We ran DFT-PBEsol on ZnCa₂N₂ (#139) and found that its formation energy per atom is -0.81 eV per atom. When it is measured, the formation enthalpy is -379 kJ/mol, or -0.785 eV/atom (298 K, calorimetry). We ran DFT-PBE on MgGePAs (#160) and found that its formation energy per atom is -0.11 eV per atom. When SiIn (P63mc) is calculated with PET-MAD-S 1.6 (machine-learned potential), the formation energy per atom is 0.47 eV per atom. We ran DFT-PBE on YTi2Si2 (P-3m1) (remark: doubtful: it includes the strain energy of another functional's geometry) and found that its formation energy per atom is -0.42 eV per atom. When Li6CuGa (P-6m2) is calculated with DFT-r2SCAN, the formation energy per atom is -0.08 eV per atom. We ran PET-OMAD-S (machine-learned potential) on Zr₄C₃N (#221) and found that its formation energy per atom is -1.25 eV per atom. When CdBe2Ge2 (P4/nmm) is calculated with DFT-PBE, the formation energy per atom is 0.27 eV per atom. We ran DFT-PBE on NbVO₄ (#47) and found that its formation energy per atom is -2.47 eV per atom. We ran DFT-r2SCAN on TiYO₃ (#221) and found that its formation energy per atom is -3.26 eV per atom. We ran SevenNet-0 (machine-learned potential) on TiZrSi₄ (#13) and found that its formation energy per atom is -0.59 eV per atom. We ran DFT-PBE on Zn₄S₂SeTe (#156) and found that its formation energy per atom is -0.65 eV per atom. We ran PBE+D3(BJ) on SnZrS₂Se₂ (#10) and found that its formation energy per atom is -0.91 eV per atom. We ran DFT-PBEsol on CsAg2I3 (Cmcm) and found that its formation energy per atom is -0.83 eV per atom. We ran PET-OMat-S+D3(BJ) (machine-learned potential) on GaInAs₂ (#156) and found that its formation energy per atom is -0.19 eV per atom. We ran DFT-PBEsol on Pt₂Sn₂S₇Se (#8) and found that its formation energy per atom is -0.44 eV per atom. We ran DFT-PBEsol on TaBiBa₂O₆ (#123) and found that its formation energy per atom is -2.47 eV per atom. We ran MACE-MPA-0 (machine-learned potential) on Co₂Cu (#187) and found that its formation energy per atom is 0.08 eV per atom. We ran r2SCAN+rVV10 on WMoS2Se2 (R3m) (remark: doubtful: it includes the strain energy of another functional's geometry) and found that its formation energy per atom is -0.83 eV per atom. We ran DFT-PBE on InGaBi₂O₆ (#187) (remark: doubtful: it includes the strain energy of another functional's geometry) and found that its formation energy per atom is -1.33 eV per atom. We ran PET-OMat-S (machine-learned potential) on NbHfN₂ (#123) and found that its formation energy per atom is -1.37 eV per atom. We ran DFT-r2SCAN on Nb₂KCsO₆ (#123) and found that its formation energy per atom is -2.62 eV per atom. We ran PET-MAD-S 1.6+D3(BJ) (machine-learned potential) on Sn4S7Se (P3m1) and found that its formation energy per atom is -0.57 eV per atom. We ran DFT-PBE on TaBiPb₂O₆ (#123) and found that its formation energy per atom is -1.49 eV per atom. When V₂S₅ (#65) is calculated with PET-OMat-S (machine-learned potential), the formation energy per atom is -0.39 eV per atom.